| Formula | Symmetry | Functional | Remark | Magnetic moment [Bohr magnetons per atom] | experiment |
|---|---|---|---|---|---|
| L12 CrPt3 | Pm-3m | AM05 | - | 0.66 | saturation moment per atom = 0.63 μB (spontaneous magnetization) |
| green phase BaTm2CuO5 | - | r2SCAN+D3 | in its own antiferromagnetic order; 4f moments left out | 0.00 | - |
| KEuSiS4 | P21 | LDA | in its own antiferromagnetic order | 0.00 | - |
| 1T-VSe2 | - | revPBE+D3 | in its own antiferromagnetic order | 0.00 | - |